First-principles data

GaTe (R-3m)
functional: rVV10
cell volume per atom: 31.7 Å³/atom
measured: GaTe (C2/m): volume 29.94 Å³/atom (diffraction)

monoclinic CdTa2O6 (cadmium metatantalate) (No. 12)
functional: r²SCAN
frequency of the lowest Γ-point optical mode (negative values denote imaginary frequencies): 83.77 cm⁻¹
average lattice thermal conductivity at 300 K: 4.824 W/(m K)
isotopically pure lattice thermal conductivity κ_pure at 300 K, averaged over x, y and z: 4.840 W/(m K)

trigonal V6N (No. 162)
functional: r²SCAN
remark: without LO-TO splitting
ω_max(Γ): 676 cm⁻¹

monoclinic Ba2SrCu6Al3 (No. 12)
functional: HSE06
maximum phonon frequency at Γ (simulation cell): 297.7 cm⁻¹
ΔH_mix relative to BaCu2Al (R-3m) and SrCu2Al (R-3m): 2.395 meV per atom

orthorhombic Mn2RhB2 (No. 65)
functional: r²SCAN
magnetic moment per atom: 1.33 μB/atom

WRuIr2 (Cmcm)
functional: r²SCAN
ΔEf: -0.36 eV/atom

tetragonal Cu4ZrS4 (No. 121)
functional: LDA
cell volume per atom: 17.3 Å³/atom

BaAu2SiTe3Se (P1)
functional: PBEsol
calculated band gap Eg: 0.24 eV

V8Te3Se (I4mm)
functional: HSEsol
near-Fermi-level density of states (DOS, window half-width ≈ 0.4 eV): 0.568 states/eV per atom

MgHfIrIn (F-43m)
functional: HSE06
lattice parameter a: 4.637 Å
b-axis lattice constant: 4.638 Å
unit-cell parameter c: 6.558 Å
calculated density: 12.01 g/cm3
average nearest-neighbor distance: 2.840 Å
avg. distance from Hf to its 8 NNs: 2.840 Å

TiSi4C5 (Imm2)
functional: PET-OMat-S (machine-learned potential)
polycrystalline shear modulus in the Voigt-Reuss-Hill approximation: 116.2 GPa
Hill Young's modulus EH: 290.1 GPa
Poisson's ratio (Hill): 0.248
longitudinal wave velocity of the polycrystalline aggregate: 10.25 km/s
polycrystalline shear wave velocity: 5.929 km/s
θD from the mean sound velocity: 879.3 K

cubic boron nitride
functional: rev-vdW-DF2
cell volume per atom: 5.9 Å³/atom
measured: volume 5.91 Å³/atom (diffraction)

trigonal InGeCrF6 (No. 143)
functional: rVV10
cell volume per atom: 16.4 Å³/atom

cubic ordered Ge0.125Si0.875 (No. 215)
functional: GFN1-xTB (tight binding)
cell volume per atom: 22.3 Å³/atom

tetragonal YZrIr2Al (No. 119)
functional: vdW-DF-cx
cell volume per atom: 19.6 Å³/atom

tetragonal ordered Sr0.8Ba0.2S (No. 139)
functional: AM05
calculated minimum direct band gap: 2.269 eV

monoclinic BaCdSn2Se4 (No. 12)
functional: r²SCAN
mean Ba-site bond distance (CN = 6): 3.275 Å

tetragonal Zr4GaSi (No. 97)
functional: optB86b-vdW
near-Fermi-level density of states (DOS, window half-width ≈ 0.2 eV): 0.774 states/eV per atom

Ba2ZnAl (P4/mmm)
functional: PET-OMat-S (machine-learned potential)
ΔEf: -0.10 eV/atom

cubic LiZrPtIn (No. 216)
functional: AM05
directionally averaged hole effective mass (harmonic mean): 0.736 m_e
polycrystalline shear modulus in the Voigt-Reuss-Hill approximation: 72.25 GPa
Hill Young's modulus EH: 183.7 GPa
elastic constant C11: 192.9 GPa
elastic constant C12: 104.0 GPa

rhombohedral V2CGe (No. 166)
functional: SevenNet-0 (machine-learned potential)
ΔEf: -0.55 eV/atom

HfW2C2 (R-3m)
functional: PET-MAD-S 1.6 (machine-learned potential)
cell volume per atom: 12.3 Å³/atom

Sc3AgGa5 (P-62m)
functional: PBEsol
near-Fermi-level density of states (DOS, window half-width ≈ 0.2 eV): 0.434 states/eV per atom

MgCd2Hg2O5 (P1)
functional: MACE-MPA-0 (machine-learned potential)
B0: 93 GPa

monoclinic TaW2Ti (No. 6)
functional: HSE06
calculated band gap Eg: 0.00 eV

SbAsBi6 (R3m)
functional: PBEsol
B0: 39 GPa

tetragonal KBaSeBr (No. 123)
functional: PBEsol
orientationally averaged refractive index in the long-wavelength limit: 2.014
optical anisotropy Δn (ne − no): -0.167

CsCl-type iron monosilicide, external pressure of 3 GPa
functional: r²SCAN
calculated band gap Eg: 0.00 eV
measured: FeSi (cubic): band gap 0.06 eV (approximate, at or below 100 K; gap disappears on warming)

tetragonal Ti8CuAgZn2 (No. 139)
functional: WC
near-Fermi-level density of states (DOS, window half-width ≈ 0.4 eV): 0.869 states/eV per atom

InGa3Te2S2 (P3m1)
functional: PET-MAD-S 1.6+D3(BJ) (machine-learned potential)
frequency of the lowest Γ-point optical mode (negative values denote imaginary frequencies): 21.06 cm⁻¹

orthorhombic Y2O3 (yttria) (No. 60), external pressure of 5 GPa
functional: PBEsol
frequency of the lowest Γ-point optical mode (negative values denote imaginary frequencies): 93.87 cm⁻¹
average ε∞: 4.388
orientationally averaged refractive index in the long-wavelength limit: 2.095
measured: Y2O3 (Ia-3) at ambient pressure: electronic permittivity 3.64, refractive index 1.915 (at 589 nm, 6-coordinate polymorph)

tetragonal ordered Mg0.5Zn0.5O (No. 115), external pressure of 3 GPa
functional: DSH
calculated minimum direct band gap: 5.197 eV
measured: Mg0.5Zn0.5O (alloy, P63mc): band gap 4.5 eV (film)